DFT results

formula  functional  volume [Å3/atom]  lab value
body-centered cubic Mo  rVV10  16.2  volume 15.58 Å³/atom (diffraction)